Simulation summary

Q: What does LDA give for ordered Hg0.5Zn0.5S (P3m1) (-2.4% biaxial strain in the (0001) plane) (remark: without LO-TO splitting)?
A: The highest Γ-point phonon frequency is 355 cm⁻¹.

Q: What does PET-OMat-S (machine-learned potential) give for TaRuCu2 (P4/mmm)?
A: The lowest zone-center optical phonon frequency (negative if imaginary) is 127.9 cm⁻¹.

Task: estimate the HSE06@PBE result for Sr3O2Te (P-3m1).
Answer: calculated minimum vertical band gap 1.131 eV

Q: What does rSCAN give for NbTiN2 (P-6m2)?
A: The ΔH_f is -1.6 eV atom⁻¹.

Task: estimate the LDA result for Cd2PI (R3m) (-1.5% biaxial strain in the (0001) plane, other dimensions held).
Answer: lowest zone-center optical phonon frequency (negative if imaginary) 29.23 cm⁻¹

Task: estimate the r2SCAN result for Pd3Ir (Pm-3m).
Answer: DOS within ~0.2 eV of E_F 1.278 states/eV per atom, isotropic shear modulus μ (Hill approximation) 91.45 GPa, VRH-averaged elastic modulus E 242.5 GPa, elastic constant C11 313.5 GPa, elastic constant C12 191.3 GPa and elastic constant C44 119.8 GPa

Task: estimate the r2SCAN result for ordered ZnS0.625Se0.375 (P3m1) (+1% biaxial strain in the (0001) plane).
Answer: calculated E_gap 2.0 eV

Q: What does PBE give for CdAlInTe4 (I-4)?
A: The hole effective mass m_h* harmonically averaged over directions is 0.270 m_e.

Q: What does SevenNet-l3i5 (machine-learned potential) give for LaRe3Si2 (P6/mmm) (remark: doubtful: it relaxed to a cell whose proportions differ from the given one's by over 8%)?
A: The volume per atom is 18 Å³ per atom.

Task: estimate the MACE-MPA-0 (machine-learned potential) result for Pb2SeTe (P4/mmm).
Answer: volume per atom 33 Å³ per atom

Q: What does SevenNet-l3i5 (machine-learned potential) give for ScBN2 (P3m1)?
A: The volume per atom is 10 Å³ per atom.

Q: What does PBE give for Ni3PdGe4 (Pm)?
A: The volume per atom is 15 Å³ per atom.

Task: estimate the PBE+D3(BJ) result for ordered Mg0.75Zn0.25O (P-43m) (-0.5% biaxial strain in the (001) plane).
Answer: E(ε) − E(0) 0.177 meV atom⁻¹ and average of the two in-plane principal stresses (tension taken as positive) -0.473 GPa

Q: What does rev-vdW-DF2 give for SnSi11 (P3m1)?
A: The calculated E_gap is 0.0 eV.

Q: What does PBEsol give for LuIn2Al (P4/mmm)?
A: The ρ is 8.361 g/cm3, the mean distance to the closest neighbouring atom is 3.107 Å, the unit-cell parameter a is 4.394 Å, the c is 4.439 Å and the average of the 12 shortest interatomic distances from the Al site is 3.118 Å.

Task: estimate the PBEsol result for SrPbTi2O6 (P4/mmm).
Answer: ΔH_f -2.8 eV atom⁻¹

Task: estimate the PET-OMAD-S+D3(BJ) (machine-learned potential) result for Cd7S4Se3 (R3m).
Answer: elastic constant C44 12.20 GPa, Voigt-Reuss-Hill Poisson ratio ν_VRH 0.390, longitudinal sound velocity v_l (polycrystalline) 3.863 km s⁻¹, polycrystalline transverse sound velocity 1.643 km s⁻¹ and elastic Debye temperature θ_D 188.1 K

Q: What does r2SCAN+SOC give for a two-dimensional structure of HfZrSnSe6?
A: The electron affinity χ is 5.7 eV.

Task: estimate the vdW-DF2 result for HfZrNbS6 (P3m1) (remark: doubtful: it includes the strain energy of another functional's geometry).
Answer: ΔH_f -1.6 eV atom⁻¹

Q: What does PBEsol give for FeCo3Ni (Cm) (-1.5% biaxial strain in the (001) plane)?
A: The volume per atom is 10 Å³ per atom.

Task: estimate the PET-OMat-S (machine-learned potential) result for MnFeCo3Ni3 (Pmmm).
Answer: volume per atom 11 Å³ per atom

Task: estimate the PBE result for Ni (Fm-3m).
Answer: DOS within ~0.2 eV of E_F 1.708 states/eV per atom, average electron speed at the Fermi level 2.749 10⁵ m/s, spin polarization near E_F -79.62 %, isotropic shear modulus μ (Hill approximation) 93.30 GPa, VRH-averaged elastic modulus E 241.7 GPa and elastic constant C11 274.1 GPa
Experimentally, it has a shear modulus of 76 GPa (typical value), a Young's modulus of 215 GPa (99% Ni) and a C11 of 250 GPa (298 K).

Q: What does r2SCAN give for vysotskite (PdS) (P42/m) (at 12 GPa)?
A: The volume per atom is 16 Å³ per atom.
In experiments on PdS (P42/m) at ambient pressure, the volume is 17.07 Å³/atom (diffraction).

Task: estimate the MACE-MPA-0 (machine-learned potential) result for HfZrO4 (P-4m2).
Answer: volume per atom 12 Å³ per atom

Q: What does LDA give for TiSnS4 (P-3m1) (remark: doubtful: the gap is so narrow that the bands may be inverted)?
A: The CBM effective mass is 0.63 m_e.

Q: What does r2SCAN give for ordered Sc0.5In0.375Ga0.125N (Pm)?
A: The ΔH_f is -1.1 eV atom⁻¹.

Task: estimate the PBE result for HfGe3O8 (C2/m).
Answer: hole effective mass m_h* harmonically averaged over directions 1.599 m_e

Task: estimate the MACE-MPA-0 (machine-learned potential) result for Ga2Ge2O7 (Fd-3m).
Answer: lowest zone-center optical phonon frequency (negative if imaginary) -140.3 cm⁻¹

Task: estimate the PET-MAD-S 1.6 (machine-learned potential) result for Ti3Nb2Al11 (P4mm).
Answer: lowest zone-center optical phonon frequency (negative if imaginary) 87.80 cm⁻¹

Task: estimate the PBEsol result for Sr2HfZrO6 (Amm2) (remark: doubtful).
Answer: hole effective mass m_h* harmonically averaged over directions 1.343 m_e

Q: What does PET-MAD-S 1.6 (machine-learned potential) give for La2Pd3IrGa4 (P4mm)?
A: The elastic constant C44 is 24.56 GPa, the Voigt-Reuss-Hill Poisson ratio ν_VRH is 0.426, the longitudinal sound velocity v_l (polycrystalline) is 3.687 km s⁻¹, the polycrystalline transverse sound velocity is 1.326 km s⁻¹ and the elastic Debye temperature θ_D is 166.8 K.

Q: What does GFN1-xTB (tight binding) give for CoNiSi4 (R-3m) (-1% biaxial strain in the (10-10) plane)?
A: The E(ε) − E(0) is 1.355 meV atom⁻¹ and the average of the two in-plane principal stresses (tension taken as positive) is -1.555 GPa.